[GGA-PBE] AlN (F-43m), +2% uniaxial strain along [001]: low-frequency dielectric constant = 8.7 [observed: AlN (F-43m): static permittivity = 8.07 (film, from the ellipsometric dielectric function)]
[PET-OMat-S (machine-learned potential)] Al3Ag (P4/mmm) (remark: without LO-TO splitting): highest Γ-point phonon frequency = 294 cm-1
[GGA-PBEsol] ordered Sc0.5In0.5N (P4/mmm): cell volume per atom = 11.9 Å^3/atom
[WC] NbFePb2O6 (Pmm2): largest local magnetic moment (spin contribution) = 3.826 μB [observed: PbFe0.5Nb0.5O3 (alloy, rhombohedral perovskite, R3): ordered moment = 0.8 μB (polycrystal, for Fe, 77 K, neutron diffraction)]
[PBE+D3(BJ)] ordered WS1.25Se0.75 (Pm), Pm chemical order, 54% hetero-pairs: density = 8.531 g/cc, mean nearest-neighbour (NN) spacing = 2.438 angstrom, unit cell dimension a = 5.532 angstrom, cell length b = 3.199 angstrom, lattice parameter c = 12.46 angstrom, cell angle beta (conventional cell) = 90.46 °
[DFT-LDA] rutile NiF2 (P42/mnm), +3% equibiaxial strain in (001) (remark: doubtful): lowest zone-centre optic mode frequency (negative when imaginary) = 121.2 cm-1
[GGA-PBEsol] Ir2Co3Si10 (R-3m): formation energy = -0.55 eV/atom
[GGA-PBE] Fe4YSi (P6/mmm): largest local magnetic moment (spin contribution) = 2.370 μB
[r²SCAN] Co2Zr (Fd-3m): near-Fermi-level density of states (DOS, window half-width ≈ 0.2 eV) = 1.209 states/eV per atom, Voigt–Reuss–Hill shear modulus = 95.61 GPa, Young's modulus (Voigt–Reuss–Hill average) = 247.8 GPa, elastic constant C11 = 308.0 GPa, elastic constant C12 = 150.0 GPa, elastic constant C44 = 108.6 GPa [observed: C11 = 233 GPa]
[GGA-PBE] TaBaO3 (Pm-3m): cell volume per atom = 14.0 Å^3/atom
[GFN1-xTB (tight binding)] ordered Sn0.25Ge0.125Si0.625 (Cm) (remark: without LO-TO splitting): highest Γ-point phonon frequency = 456 cm-1
[GGA-PBE] alpha-NaS (P-62m): cell volume per atom = 22.9 Å^3/atom [observed: NaS (R-3m): volume = 26.23 Å³/atom (diffraction)]
[GGA-PBE] NiPdPt2Ge4 (Pm), at 6 GPa: maximum first-shell bond length around germanium = 2.876 angstrom, dilatation ΔV/V = -3.915 %
[SCAN] NbZrSrBaO6 (F-43m) (remark: doubtful: it includes the strain energy of another functional's geometry): formation energy = -3.34 eV/atom
[r²SCAN+D3(BJ)] PtZrSe4 (P2/m), at 1.5 GPa: maximum first-shell bond length around selenium = 2.677 angstrom, dilatation ΔV/V = -3.974 %
[r²SCAN+D3(BJ)] ZnSnO2 (Pm), at 4 GPa: cell volume per atom = 13.8 Å^3/atom
[DFT-LDA] In4CdZnSe8 (C2), under uniaxial strain of +0.5% in the [001] direction: electron effective mass = 0.10 m_e
[GGA-PBE] Cd2Mg2Se3Te (P3m1): harmonic average of the effective mass of holes over crystal directions = 0.419 m_e, Voigt–Reuss–Hill shear modulus = 14.26 GPa, Young's modulus (Voigt–Reuss–Hill average) = 38.38 GPa, elastic constant C11 = 61.43 GPa, elastic constant C12 = 33.76 GPa
[GGA-PBEsol] Ga2InAs3 (P3m1): Voigt–Reuss–Hill shear modulus = 34.49 GPa, Young's modulus (Voigt–Reuss–Hill average) = 87.46 GPa, elastic constant C11 = 112.6 GPa, elastic constant C12 = 39.82 GPa, elastic constant C13 = 33.19 GPa, elastic constant C33 = 127.6 GPa
[GGA-PBE] BaSrTi2O6 (Cm), +1.5% biaxial strain in the (001) plane: electron effective mass = 0.81 m_e
[vdW-DF-cx] Na2H2OS (Pm): calculated bandgap = 2.97 eV
[GW (G0W0@LDA)] cubic perovskite ZrBaO3, -0.8% equibiaxial strain in (110): calculated bandgap = 4.72 eV [observed: unstrained ZrBaO3 (cubic perovskite, Pm-3m): band gap = 5.3 eV]
[GW (G0W0@PBE)] Mg3PAs (Cmme): calculated lowest direct band-gap energy E_dir = 1.206 eV
[GGA-PBEsol] ordered MoS1.5Se0.5, sheet, -1.2% in-plane biaxial strain (remark: doubtful): electron affinity (EA) = 4.17 eV